First-principles data

We ran r²SCAN on the (0001) surface of KBiO3 [P-31c] and found that its surface energy is 0.2 J/m².
We ran r²SCAN on MoIrPt2 [C2/m] and found that its energy of formation is -0.3 eV per atom.
When Cs2Sr3Ti4O11F2 [I4/mmm] is calculated with r²SCAN+rVV10, the volume is 14 Å³ per atom.
When In4Se5 [Cmcm] is calculated with HSE, the calculated band gap is 1.9 eV.
We ran r²SCAN on RuZnGa2 [Fm-3m] and found that its net moment is 0.0 μB per atom.
When Nb3AsS6 [P63/mcm] is calculated with r²SCAN, the net moment is 0.0 μB per atom.
We ran the study of a defect (r²SCAN, against HSE06's band edges) on sodium in an interstitial position in Be2GaPN4 [Pc] and found that its defect's formation energy in mid-gap, under the growth that favours it is 5.28 eV and its mid-gap cost of interstitial Na from its element is 5.04 eV.
We ran r²SCAN on Pt5Au [Pmmn] and found that its density is 20.73 g/cm³, its energy above competing phases is 22 meV/atom, its cohesive energy is 5.28 eV/atom and its states at Fermi level is 1.46 per eV per atom.
When Ba3CrO5 [P4/mmm] is calculated with r²SCAN, the energy of formation is -2.7 eV per atom.
We ran r²SCAN on In2GaAlO6 [Cm] and found that its energy of formation is -2.3 eV per atom.
We ran r²SCAN on Sc6WN8 [Fm-3m] and found that its bulk modulus is 198 GPa.
We ran LDA against the same mixture relaxed again on Ba7Ca8SnO16 [Pmn21] (compare: mixture) and found that its energy in LDA above the mixture of its competing phases is 79 meV per atom.
When SrMgSbCl [P6_3mc] is calculated with r²SCAN+rVV10, the volume is 31 Å³ per atom.
We ran r²SCAN+rVV10 on NaGaGeSe4 [I-4] and found that its density is 4.21 g/cm³, its energy above competing phases is 24 meV/atom and its cohesive energy is 3.42 eV/atom.
When a neutral oxygen-site vacancy in KMg2V4Si8O24 [P2] (O-rich chemical potentials) is calculated with r²SCAN, the defect formation energy is 5.5 eV.
When Cu6MnHfSb6F42 [R-3] is calculated with r²SCANh, the energy of formation is -2.4 eV per atom.
When NaHf2Al7Si [P4/nmm] is calculated with r²SCAN, the bulk modulus is 82 GPa.
When LaGdO3 [Pnma] is calculated with r²SCAN, the density is 7.25 g/cm³, the energy above competing phases is 36 meV/atom and the cohesive energy is 6.95 eV/atom.
When Tc9Al8Ge10 [I4mm] is calculated with GGA-PBEsol, the energy of formation is -0.4 eV per atom.
We ran HSE on Nb2O5 [P2_1/c] and found that its calculated least direct gap is 3.29 eV and its calculated band gap with spin-orbit coupling is 3.28 eV. In the lab, Nb2O5 (orthorhombic, Pbam) shows a band gap of 3.5 eV. In the lab, Nb2O5 (phase not stated) shows a band gap of 3.4 eV (n-type).
When Li2FeW3O12 [P-1] is calculated with r²SCAN+U, the net moment is 0.0 μB per atom.
We ran r²SCAN+rVV10 on VGa3 [I4/mmm] and found that its net moment is 0.0 μB per atom.
We ran r²SCAN on LiZrCu4 [F-43m] and found that its density is 7.08 g/cm³, its energy above competing phases is 36 meV/atom, its cohesive energy is 3.91 eV/atom and its states at Fermi level is 0.60 per eV per atom.
When Lu2HfS5 [C2/m] is calculated with HSE, the calculated least direct gap is 2.65 eV and the calculated band gap with spin-orbit coupling is 2.26 eV.
We ran r²SCAN on the (110) face of NiCuZn2 [Fm-3m] and found that its adsorption energy of CH3 by r2SCAN is 0.82 eV.
When Mg2HfZrN4 [R-3m] is calculated with r²SCAN, the net moment is 0.0 μB per atom.
When Li2V2Mo3S10 [Cmcm] is calculated with r²SCAN, the shear modulus is 38 GPa and the Young's modulus is 94 GPa.
We ran RPA, on RPBE's structures on the (111) face of ZrAl2 [Fd-3m] (sites: 2) and found that its adsorption energy of CO in the RPA is -1.71 eV.
We ran HSE on Ag2BiIClF3 [P-1] and found that its calculated band gap is 3.0 eV.
We ran derived from HSE06, and from the study of a defect (r²SCAN, against HSE06's band edges) on hydrogen in an interstitial position in α-Cs2MoO4 and found that its formation energy of H⁺ at hydrogen's donor level is 2.06 eV.
We ran r²SCAN on NbCoSi2 [Pbam] and found that its bulk modulus is 214 GPa.
When YNiGa2 [Cmcm] is calculated with r²SCAN, the volume is 17 Å³ per atom. As measured, it has a volume of 17.18 Å³/atom (diffraction).